With HSE03, we obtain for monoclinic Ag<sub>3</sub>CoCu<sub>6</sub>Al<sub>2</sub> (Cm) an average DOS within approximately ±0.4 eV of the Fermi level of 0.255 states/eV per atom, a spin polarization near E<sub>F</sub> of -3.18 % and a maximum atom-resolved spin moment of 2.038 Bohr magnetons.

Calculations on monoclinic Cr<sub>3</sub>Te<sub>2</sub>Se<sub>2</sub> (C2/m) (↑↓↑↓ spin stacking of (010) planes) with HSE06 yield an average DOS within approximately ±0.4 eV of the Fermi level of 0.218 states/eV per atom and a maximum atom-resolved spin moment of 3.571 Bohr magnetons.

Calculations on cubic K<sub>2</sub>VBr<sub>6</sub> (Fm-3m) (ferromagnetic) with PBEsol yield an average DOS within approximately ±0.4 eV of the Fermi level of 0.442 states/eV per atom, a spin polarization near E<sub>F</sub> of 95.80 % and a maximum atom-resolved spin moment of 1.060 Bohr magnetons.

With HSEsol, we obtain for La2BiTe (Cmme) an average DOS within approximately ±0.4 eV of the Fermi level of 0.408 states/eV per atom.

With PBEsol, we obtain for Hf5VC6 (C2/m) an average DOS within approximately ±0.4 eV of the Fermi level of 0.273 states/eV per atom.

Calculations on monoclinic Fe<sub>2</sub>PdPtTe<sub>8</sub> (C2/m) with PBEsol yield an average DOS within approximately ±0.4 eV of the Fermi level of 0.723 states/eV per atom, a spin polarization near E<sub>F</sub> of -38.81 % and a maximum atom-resolved spin moment of 0.987 Bohr magnetons.

With r2SCAN+D3(BJ)-ATM, we obtain for Rh3Cu2Ag2 (I4mm) an average DOS within approximately ±0.4 eV of the Fermi level of 0.847 states/eV per atom, a spin polarization near E<sub>F</sub> of -16.66 % and a maximum atom-resolved spin moment of 0.646 Bohr magnetons.

With r²SCAN, we obtain for orthorhombic Ni<sub>5</sub>Al<sub>6</sub> (Immm) an average DOS within approximately ±0.4 eV of the Fermi level of 0.391 states/eV per atom, a G<sub>Hill</sub> of 81.90 GPa, a Hill-averaged Young's modulus of 209.5 GPa, a Hill-averaged Poisson ratio of 0.279, a longitudinal acoustic velocity (polycrystalline average) of 6.976 km s⁻¹ and a polycrystalline transverse sound velocity of 3.861 km s⁻¹.

Experiment gives unstrained Y2Ru2O7 (cubic pyrochlore, Fd-3m) an ordered moment of 1.36 μB (for Ru, neutron powder diffraction). Calculations on Y2Ru2O7 (Fd-3m) (-3% biaxial strain in the (001) plane, other dimensions held) with optPBE-vdW yield an average DOS within approximately ±0.4 eV of the Fermi level of 0.694 states/eV per atom, a spin polarization near E<sub>F</sub> of -12.96 % and a maximum atom-resolved spin moment of 0.305 Bohr magnetons.

With r²SCAN, we obtain for rhombohedral ScHf<sub>2</sub>Fe<sub>9</sub> (R-3m) ((0001)-plane biaxial strain: +4.5%) an average DOS within approximately ±0.4 eV of the Fermi level of 0.535 states/eV per atom, a spin polarization near E<sub>F</sub> of -28.69 % and a maximum atom-resolved spin moment of 2.559 Bohr magnetons.

Calculations on TaPb2 (Fddd) (+3% uniaxial strain along [010]) with vdW-DF2 yield an average DOS within approximately ±0.4 eV of the Fermi level of 0.572 states/eV per atom.

With mBEEF, we obtain for orthorhombic UTcC<sub>2</sub> (Pnma) (shear strain of +3% between the [001] and [100] directions) an average DOS within approximately ±0.4 eV of the Fermi level of 1.219 states/eV per atom.

Calculations on monoclinic RhAgP<sub>2</sub>O<sub>8</sub> (C2/m) with MS-PBEl yield an average DOS within approximately ±0.4 eV of the Fermi level of 0.427 states/eV per atom, a spin polarization near E<sub>F</sub> of -17.01 % and a maximum atom-resolved spin moment of 0.366 Bohr magnetons.

With r²SCAN, we obtain for CrInTe4 (P2/m) an average DOS within approximately ±0.4 eV of the Fermi level of 0.425 states/eV per atom and a maximum atom-resolved spin moment of 2.773 Bohr magnetons.

With r²SCAN, we obtain for tetragonal MnCu<sub>2</sub>NiTe<sub>4</sub> (P-42m) an average DOS within approximately ±0.4 eV of the Fermi level of 0.585 states/eV per atom and a maximum atom-resolved spin moment of 3.792 Bohr magnetons.

Calculations on tetragonal MgTaPtAu (P4/mmm) with PBEsol yield an average DOS within approximately ±0.4 eV of the Fermi level of 0.589 states/eV per atom.

Calculations on orthorhombic Al<sub>3</sub>In<sub>3</sub>P<sub>2</sub>N<sub>3</sub>Sb (Pmm2) with AM05 yield an average DOS within approximately ±0.4 eV of the Fermi level of 0.249 states/eV per atom.

With PBEsol, we obtain for orthorhombic ordered SnSe<sub>0.5</sub>S<sub>1.5</sub> (Pmc2<sub>1</sub>) an average DOS within approximately ±0.4 eV of the Fermi level of 0.118 states/eV per atom.

Calculations on hexagonal titanium nitride (TiN) (P-6m2) with WC yield an average DOS within approximately ±0.4 eV of the Fermi level of 0.657 states/eV per atom, a spin polarization near E<sub>F</sub> of 17.73 % and a maximum atom-resolved spin moment of 0.309 Bohr magnetons.

Calculations on trigonal GeIn<sub>4</sub>STe<sub>6</sub> (P-3m1) with optB88-vdW yield an average DOS within approximately ±0.4 eV of the Fermi level of 0.353 states/eV per atom.

With r2SCAN+rVV10, we obtain for monoclinic TiNiAl<sub>6</sub> (C2) (uniaxial strain ε = -2.4% along [100]) an average DOS within approximately ±0.4 eV of the Fermi level of 0.371 states/eV per atom, an E(ε) − E(0) of 4.699 meV per atom and a longitudinal stress in uniaxial tension (+) or compression (−) of -4.410 GPa.

Calculations on orthorhombic Tl<sub>2</sub>Te<sub>5</sub> (Cmc2<sub>1</sub>) with rev-vdW-DF2 yield an average DOS within approximately ±0.4 eV of the Fermi level of 0.278 states/eV per atom.

With MS1, we obtain for SrCu4Sn2 (I4/mcm) (+2.4% biaxial strain in the (001) plane) an average DOS within approximately ±0.4 eV of the Fermi level of 0.303 states/eV per atom.

With r²SCAN, we obtain for Nb5TiC3N3 (P3m1) an average DOS within approximately ±0.4 eV of the Fermi level of 0.490 states/eV per atom, a spin polarization near E<sub>F</sub> of 1.18 % and a maximum atom-resolved spin moment of 0.411 Bohr magnetons.